r2SCAN gives Ca2NiRhH6 (Fm-3m) a magnetic moment of 0.00 μB per atom. r2SCAN, from the optical spectrum gives SrIn2Sn (P4/mmm) a plasma energy of the free electrons of 7.11 eV. r2SCAN gives BaSi3 (P6_3/mmc) a density of 3.92 g/cm³, an energy above competing phases of 116 meV/atom, a cohesive energy of 4.24 eV/atom and a states at Fermi level of 0.34 per eV per atom. HSE06 predicts that Ba4BeO3Te2 (P6_3/mmc) has a computed least direct gap of 3.34 eV. r2SCAN predicts that Ca2ScVO6 (R3) has a volume of 11.6 Å³ per atom. As measured, CsYCdSe3 (Cmcm) has an optical gap of 2.54 eV (for light along the 11.1 Å axis, at an unstated temperature, by optical absorption, on a single crystal). r2SCAN predicts that CsYCdSe3 (Cmcm) has a computed band gap of 2.70 eV. r2SCAN gives TiPd2 (Immm) a formation energy of -0.65 eV per atom. r2SCAN, from the optical spectrum gives YNi2Si2 (I4/mmm) a plasma energy of the free electrons of 5.73 eV.